## Ga6N5P (Cm)
DFT (PBEsol) results
cell volume per atom: 12.6 Å³/atom

## CsCl-type PdMg (Pm-3m)
DFT (PBEsol) results
cell volume per atom: 15.6 Å³/atom
measured: volume = 15.78 Å³/atom (diffraction)

## TaNb2VO10 (P-4)
PW91 results
remark: doubtful
electron effective mass m*: 1.06 mₑ

## Sn3P4 (P63/m)
DFT-LDA results
K_0: 45 GPa

## LuGaO3 (P63/mmc), -0.5% biaxial strain in the (0001) plane
PBEsol+D3(BJ) results
computed lowest direct band-gap energy E_dir: 2.707 eV

## C, sheet, -0.8% biaxial strain in its plane
LCBOP (force field) results
ΔE vs. the undeformed cell: 4.372 meV per atom
average in-plane stress (tensile positive): -3.425 N/m

## Bi3AsSe3 (R3m)
SCAN results
cell volume per atom: 32.6 Å³/atom

## Cs2TeBr3I3 (R3m)
DFT (PBE) results
cell volume per atom: 45.2 Å³/atom